First-principles data

r²SCAN run on Ta3Mo3Ge2Si (P-62m) finished: density = 11.87 g cm⁻³, mean distance to the closest neighbouring atom = 2.577 angstrom, cell parameter a = 6.994 angstrom, cell length c = 3.317 angstrom, mean bond length between the Ta site and its 13 nearest neighbours = 2.917 angstrom
SevenNet-0 (machine-learned potential) run on tetragonal Li2MgH4 (No. 139) finished: atomic volume = 10.5 Å³/atom
optB88-vdW run on tetragonal Cs2MnCl5Br (No. 107) finished: net spin moment = 0.33 μB per atom
GGA-PBEsol run on Hf2Mo (P-3m1) finished: bulk modulus B = 146 GPa
PET-OMAD-S (machine-learned potential) run on Sc4Zn3CuSn4 (Imm2) finished: lowest q = 0 optical phonon frequency ν_opt (minus sign if imaginary) = -78.02 cm-1
vdW-DF3-opt1 run on cubic Na3Sb (No. 225) finished: atomic volume = 25.6 Å³/atom [measured: Na3Sb (P63/mmc): volume = 29.48 Å³/atom (diffraction)]
HSE run on cubic MnNi7 (No. 225), -1.5% biaxial strain in the (001) plane (remark: doubtful: the cells may be in different spin or electronic states, so their differences needn't come from the stated change; without LO-TO splitting) finished: top zone-centre optical mode = 316 cm-1
TM run on tetragonal Ba2IrO4 (No. 139), -1.5% uniaxial strain along [110] finished: atomic volume = 15.3 Å³/atom
OFR2 run on Tl3BiSe4 (I4/mmm) finished: DOS near E_F (about ±0.2 eV) = 0.446 states/eV per atom
r²SCAN run on orthorhombic In2SbAsS6 (No. 31) finished: hole conductivity effective mass (directional harmonic mean) = 1.035 m_e, Voigt–Reuss–Hill shear modulus = 11.48 GPa, E_VRH = 29.51 GPa, Voigt-Reuss-Hill Poisson ratio ν_VRH = 0.285, polycrystalline longitudinal sound velocity = 3.026 km/s
sX-LDA run on monoclinic BiSbSe2Te (No. 11) finished: atomic volume = 28.7 Å³/atom
GGA-PBEsol run on rhombohedral Ba2Rh2Zn (No. 166), -2.4% biaxial strain in the (0001) plane, other dimensions held (remark: doubtful: two programs disagree under PBEsol) finished: strain energy = 1.521 meV per atom
PBE0 run on triclinic BeInAlTeSe3 (No. 1), at 1.5 GPa finished: calculated electronic band gap = 2.86 eV
GGA-PBEsol run on tetragonal ordered Mg0.5Cd0.25Zn0.25Se (No. 121) finished: C44 = 24.43 GPa, Voigt-Reuss-Hill Poisson ratio ν_VRH = 0.350, polycrystalline longitudinal sound velocity = 4.149 km/s, transverse acoustic velocity v_T in polycrystalline form = 1.995 km/s, Debye temperature from elastic constants = 226.6 K, hole conductivity effective mass (directional harmonic mean) = 0.333 m_e
LDA+SOC run on hexagonal ZrNbAlC (No. 186) finished: DOS near E_F (about ±0.2 eV) = 0.330 states/eV per atom
HSE run on Pd2Ni4AgAuSn4 (Immm) finished: atomic volume = 17.8 Å³/atom
GGA-PBEsol run on cubic Fr2CsCuF6 (No. 225) (remark: without LO-TO splitting) finished: top zone-centre optical mode = 469 cm-1
MACE-MPA-0 (machine-learned potential) run on NiPtPd8Bi2 (C2/m) finished: transverse acoustic velocity v_T in polycrystalline form = 1.596 km/s, Debye temperature from elastic constants = 211.0 K
HSE run on Cu2CdSiSe4 (Pmn21), +6.75% shear strain between [100] and [001] finished: mean distance to the closest neighbouring atom = 2.369 angstrom, min. Cu–1NN distance = 2.418 angstrom, longest Cu bond length in the first coordination shell = 2.478 angstrom
GGA-PBEsol run on monoclinic MgZn2C3N6 (No. 12) (remark: doubtful: it relaxed to a cell whose proportions differ from the given one's by over 8%) finished: static dielectric constant κ = 13.8
r2SCAN+D3(BJ) run on tetragonal RuIn3 (No. 136), +2.4% biaxial strain in the (110) plane, other dimensions held finished: calculated smallest valence-to-conduction band gap at the same k-point = 0.631 eV
GGA-PBEsol run on orthorhombic ErCoCu (No. 74) finished: density = 10.78 g cm⁻³, mean distance to the closest neighbouring atom = 2.632 angstrom, cell parameter a = 4.962 angstrom, b = 4.989 angstrom, cell length c = 7.213 angstrom, mean bond length between the Cu site and its 6 nearest neighbours = 2.506 angstrom
r2SCAN+SOC run on rock-salt InAs (Fm-3m), +1% biaxial strain in the (001) plane finished: DOS near E_F (about ±0.2 eV) = 0.551 states/eV per atom, mean carrier speed at the Fermi energy = 7.613 10⁵ m/s, strain energy = 2.450 meV per atom, average in-plane stress (σ_xx + σ_yy)/2 (tensile > 0) = 1.634 GPa
Stillinger-Weber (force field) run on trigonal Cd6S2Se3Te (No. 156) finished: atomic volume = 27.6 Å³/atom